Computed values

Q: What does r2SCAN give for Fe3Ni2Cu3 (P4/mmm)?
A: The modulus of rigidity is 76 GPa and the Young's modulus (Y) is 200 GPa.

Q: What does r2SCAN+rVV10 give for CaCu2Si2 (I4/mmm)?
A: The atomic volume is 16 Å3/atom.
In the lab, it shows a volume of 16.32 Å³/atom (diffraction).

Task: estimate the r2SCAN result for the (110) facet of chalcopyrite copper thiogallate (I4̄2d).
Answer: ionisation energy 5.5 eV

Q: What does r2SCAN+rVV10 give for ordered Cd₀.₅Zn₀.₅Se (I4̄2d)?
A: The E_form is -0.8 eV per atom.

Q: What does r2SCAN give for La₂LuTh₄N₇ (P1)?
A: The compression modulus is 162 GPa.

Q: What does HSE06 give for Sb₂SeS₂ (Pnma) (carriers: electrons)?
A: The smallest HSE06 direct gap between the first and second conduction bands near the band edge (up to 5 eV) is 0.00 eV and the limited electron density-of-states effective mass (HSE06) is 1.03 m0.

Q: What does Boltzmann equation in PET-MAD, on a structure that the potential relaxed and DFT didn't give for Mg2Zr7O16 (P-1) (temperature: 300)?
A: The direction-averaged lattice thermal conductivity at 300 K from the phonon BTE with a machine-learning interatomic potential is 2.52 W m-1 K-1, the BTE-calculated κ_latt in the direction of easiest heat flow at 300 K (ML interatomic potential) is 2.84 W m-1 K-1, the lowest principal lattice thermal conductivity (LTC) at 300 K from a phonon BTE calculation with a machine learning potential (MLP) is 2.33 W m-1 K-1, the max/min LTC anisotropy at 300 K (MLIP-BTE) is 1.22, the mean lattice contribution to the thermal conductivity at 300 K with all elements monoisotopic (Boltzmann equation, machine-learnt potential) is 2.53 W m-1 K-1 and the mean ratio of phonon linewidth to phonon frequency at 300 K from the Boltzmann equation with MLIP force constants is 2.96 %.

Task: estimate the r2SCAN result for calciborite (CaB2O4) (Pccn).
Answer: atomic volume 10 Å3/atom
In experiments on it, the volume is 10.35 Å³/atom (diffraction).

Task: estimate the r2SCAN result for Zn₂Pt₃O₈ (C2/m).
Answer: E_form -0.9 eV per atom

Task: estimate the r2SCAN result for the (101̄4) facet of Mg₃InP₃ (R3m) (remark: may be polar).
Answer: surface energy σ 0.9 J m-2

Q: What does r2SCAN give for LaRh₃O₆ (Pnma)?
A: The compression modulus is 198 GPa.

Task: estimate the r2SCAN result for the (011̄5) facet of Hf₂Ta₂CN₃ (R3̄m).
Answer: surface energy σ 1.8 J m-2

Q: What does r2SCAN give for Lu₂Ir₅InB₂ (Cmmm)?
A: The atomic volume is 15 Å3/atom.

Q: What does r2SCAN+rVV10 give for the (100) surface of CsAg (Fm-3m)?
A: The surface energy σ is 0.1 J m-2.

Task: estimate the r2SCAN result for CaY₄Ga₃ (I4/mcm).
Answer: highest magnetic moment on any atom 0.06 μB, saturation magnetisation μ_0M_s 0.04 T, Fermi-level spin polarization magnitude 15 % and energy change from FM to the most stable non-FM ordering 6 meV per magnetic atom

Task: estimate the r2SCAN result for Be₂Zn₇As₆ (P1̄).
Answer: E_form -0.2 eV per atom